DFT results

Formula, Space group, Case, Method, Remark, Result, lab value
TiMoTe4, Pmn21, "two-dimensional structure, 1-layer", r²SCAN+D3(BJ), -, ⟨d_NN⟩ 2.740 Å; thickness excluding van der Waals radii 4.101 Å; lattice parameter along the a axis 3.370 Å; b-axis lattice constant 6.546 Å, -
Mg3Au, -, "(0001) film, about 8 Å thick", PBE, -, density of states within about 0.2 eV of the Fermi energy 0.420 states/eV per atom, -
HfNiGe2(100), Pmn21, slab thickness = 7.8 Å, PBEsol, -, vacuum work function 4.25 eV, -
GdYN2, P4/mmm, -, MACE-MPA-0 (machine-learned potential), -, bulk modulus K 161 GPa, -
SrCu2Sb2, P4/nmm, -, optB88-vdW, doubtful: it includes the strain energy of another functional's geometry, formation energy -0.41 eV atom⁻¹, -
TiO2, Fd-3m, "Ga-on-Ti substitution, 1 out of 8", PET-OMat-S (machine-learned potential), -, substitutional energy 5.76 eV, -
BeOs2Si, -, "(110)-oriented slab, around 8 Å in thickness, indices relative to the ordered structure's axes", PBEsol, -, computed energy band gap 0.00 eV, -
Ir3NiPt2Cu3, P31m, -, PBE, -, magnetization M 0.19 μB/atom, -
SrSO3, P21/m, "neutral interstitial Li, pure-element reservoirs, 30-atom supercell", revPBE+D3(BJ), doubtful: it includes the strain energy of another functional's geometry, formation energy E_f 1.48 eV, -
Al3Sn(100), I4/mmm, slab thickness = 4.3 Å, PBEsol, -, computed energy band gap 0.00 eV, -
MoN, P63/mmc, "Cr-on-Mo substitution (site 1 of 2), 1 out of 16", PET-OMat-S (machine-learned potential), -, substitutional energy -0.08 eV, -
Re2N, P63/mmc, -, PBE, -, density of states within about 0.4 eV of the Fermi energy 0.386 states/eV per atom, -
ordered W0.5Mo0.5S2, Pmma, "two-dimensional structure, 3L", SevenNet-0+D3(BJ) (machine-learned potential), -, cleavage energy 0.54 J/m², -
ScInO3(0001), R-3, slab thickness = 4.8 Å, LDA, -, conduction band minimum below the vacuum level 3.69 eV, -
InAl3P4, Cm, -, PBEsol, -, m_e* 0.39 m_0, -
Zr, -, "(0001) film, about 8 Å thick", PBE+SOC, -, vacuum work function 3.48 eV, -
SnPtS4, P2/m, "two-dimensional structure, 1-layer", PBE+D3(BJ), -, hole conductivity effective mass (directional harmonic mean) 0.476 m_0, -
FeCoNi, I4mm, -, LDA, -, density of states within about 0.2 eV of the Fermi energy 1.180 states/eV per atom; average band velocity magnitude at E_F 2.586 10⁵ m/s; electron spin polarization in an energy window around E_F -62.21 %; highest spin magnetic moment among all atomic sites 2.474 μ_B, -
ordered Mo0.5W0.5N(11-20), P-6m2, slab thickness = 8.5 Å, PET-MAD-S 1.6 (machine-learned potential), -, surface energy per unit area 2.05 J/m², -
ordered SrClBr0.5I0.5(11-20), R3m, slab thickness = 4.8 Å, HSE06@PBE, -, ionisation energy 7.06 eV, -
NaBa2O6Cl, Fm-3m, -, PBEsol, -, formation energy -1.38 eV atom⁻¹, -
Ca3S2Se, P-6m2, -, PET-OMat-S (machine-learned potential), -, Voigt–Reuss–Hill shear modulus 31.86 GPa; E_VRH 79.60 GPa; c11 94.37 GPa; c12 32.90 GPa; c13 26.63 GPa; c33 116.2 GPa, -
ordered Sc0.5In0.5N, Pmmn, -, LAK, -, hole conductivity effective mass (directional harmonic mean) 0.597 m_0, -
ordered FeTe0.5S1.5, Pm, -, SevenNet-l3i5 (machine-learned potential), -, bulk modulus K 115 GPa, -
alpha′-Ag3In, Pm-3m, "(111) surface, 9.8 Å film", PBE, -, vacuum work function 4.35 eV, -
D023 TiAl3(100), -, slab thickness = 9.7 Å, PBE, -, density of states within about 0.2 eV of the Fermi energy 0.492 states/eV per atom, -
ordered In0.5Ga0.5S(100), Pmn21, slab thickness = 3.8 Å, PBEsol, -, ionisation energy 5.68 eV, -
ordered In0.8Ga0.2Sb(100), Imm2, slab thickness = 4.6 Å, PBEsol, -, computed direct band gap 1.186 eV, "bulk In0.8Ga0.2Sb (alloy, F-43m): band gap = 0.23 eV (polycrystal, 300 K, electrical and optical)"
ordered CdSe0.2Te0.8, Cm, "Zn-on-Cd substitution (site 1 of 5), 1 out of 15", HSE06@PBE, -, computed largest gap near E_F 1.009 eV; computed ε(lowest unoccupied) − ε(highest occupied) 1.009 eV, "undoped CdSe0.2Te0.8 (alloy, F-43m): band gap = 1.43 eV (photoluminescence)"
ordered Cd0.5Zn0.5Se0.5Te0.5(11-20), P3m1, slab thickness = 4.3 Å, PBEsol, -, surface energy per unit area 0.27 J/m², -
TiCrBr6, -, sheet, PBE, -, ionisation energy 4.96 eV, -
NbWSe3Te, P3m1, "neutral Te vacancy, 24-atom cell", LDA, doubtful, density of states within about 0.4 eV of the Fermi energy 0.492 states/eV per atom, -